| formula | space group | case | observed | functional | cell volume per atom [A^3/atom] |
|---|---|---|---|---|---|
| tetragonal O10 Ti2 Zr3 | I4/mmm | at p = 1.5 GPa | - | DFT-PBE | 10.4 |
| tetragonal O4 Os1 Sr1 Zn1 | I4mm | - | - | DFT-PBEsol | 12.8 |
| monoclinic VOF (vanadium(III) oxyfluoride) | P2_1/c | +1% [001] uniaxial strain | - | DFT-PBEsol | 10.0 |
| PbSeO3 | P21/m | - | volume 15.93 Å³/atom (diffraction) | rev-vdW-DF2 | 15.9 |
| trigonal Pt2 S3 Se1 | P3m1 | - | - | vdW-DF-C09 | 19.2 |
| CoAgAl5 | Cm | - | - | MACE-MPA-0 (machine-learned potential) | 15.2 |
| hexagonal Ge3 Ti3 V2 | P6_3/mcm | +0.8% [0001] uniaxial strain | - | DFT-PBE | 15.3 |
| trigonal As4 B1 Y3 | P3m1 | at p = 8 GPa | - | revPBE | 25.6 |
| monoclinic C2 N4 O1 Y2 | C2/c | -0.5% biaxial strain parallel to (001) | - | DFT-PBE | 12.0 |
| monoclinic Al1 O8 Sc1 Ta2 | P2 | +3% [001] uniaxial strain | - | SevenNet-l3i5 (machine-learned potential) | 11.3 |
| tetragonal Ga5 In2 N7 | I-4m2 | - | - | SevenNet-0+D3(BJ) (machine-learned potential) | 12.6 |
| monoclinic Hf5 N6 Zr1 | C2/m | -3% biaxial strain parallel to (001) | - | DFT-PBEsol | 11.0 |
| monoclinic S7 Te1 W4 | Cm | +1.6% [100] uniaxial strain | - | GFN1-xTB (tight binding) | 17.6 |
| trigonal Ag1 Cl6 Cu5 | P3m1 | -0.75% [11-20] uniaxial strain | - | PET-OMat-S+D3(BJ) (machine-learned potential) | 19.7 |
| trigonal Cd3 S2 Se1 | P3m1 | - | - | Stillinger-Weber (force field) | 25.8 |
| monoclinic Ge2 Ni1 Ru1 | P2_1 | - | - | DFT-PBEsol | 13.3 |